1. Li2B2S5 (Cmcm, orthorhombic), Sb_S center (site 1 of 3), sublattice concentration 1/30: DD-RSH-CAM (remark: doubtful) calculated widest gap near the Fermi level 2.448 eV
2. rhombohedral chromium(III) chloride, Cd_Cr center, sublattice concentration 1/8: rev-vdW-DF2 calculated widest gap near the Fermi level 1.613 eV, calculated gap between filled and empty levels 0.000 eV; vs measured: undoped CrCl3 (R-3): optical gap = 1.76 eV (single crystal, low-temperature absorbance)